First-principles data

## scheelite-type sodium periodate (I41/a, No. 88)
GGA-PBEsol results
formation energy: -0.67 eV per atom
lab value: formation enthalpy -429.3 kJ/mol (298.15 K)

## potassium nonahydridorhenate(VII) (P-62m, No. 189)
LDA results
volume: 11.0 Å³ per atom
lab value: volume 12.23 Å³/atom (diffraction)

## CuFeS2 (I-42d)
r2SCANh results
spin moment of Fe: 3.59 μB
lab value: ordered moment 3.85 μB (chalcopyrite, tetragonal, for Fe, powder neutron diffraction)

## CdI2-type ferrous iodide
r2SCAN0 results
spin moment of Fe: 3.70 μB
lab value: ordered moment 3.7 μB (CdI2 type, for Fe)

## rhodochrosite (MnCO3) (R-3c)
BEEF-vdW results
volume: 10.8 Å³ per atom
lab value: volume 10.29 Å³/atom (295 K, diffraction)

## Fe3Al (Fm-3m)
GGA-PBE results
spin moment of Fe: 2.40 μB
lab value: ordered moment 1.46 μB (D03, for Fe, Fe1 site)

## hexagonal cerium sesquioxide
HSE results
remark: in its own antiferromagnetic order
magnetic moment: 0.00 μB per atom

## Hg3Bi2S2Cl8 (C2/m, No. 12), at the r2SCAN+rVV10 geometry
G0W0@PBE results
calculated least direct gap: 4.44 eV
lab value: band gap 3.26 eV (optical measurement)

## strontium thiogallate (Fddd, No. 70)
revTPSS results
volume: 23.6 Å³ per atom

## covellite copper monosulfide (P63/mmc, No. 194)
GGA-PBEsol results
magnetic moment: 0.00 μB per atom

## Ag2NbS8P2 (Pnma, No. 62)
revPBE results
lattice constant a: 12.892 Å
lattice constant b: 27.176 Å
lattice constant c: 7.009 Å
lab value: a = 12.219, b = 26.372, c = 6.752 Å (diffraction, on the paper's own axes)

## CaFe4Sb12 (Im-3)
LDA results
magnetic moment: 0.11 μB per atom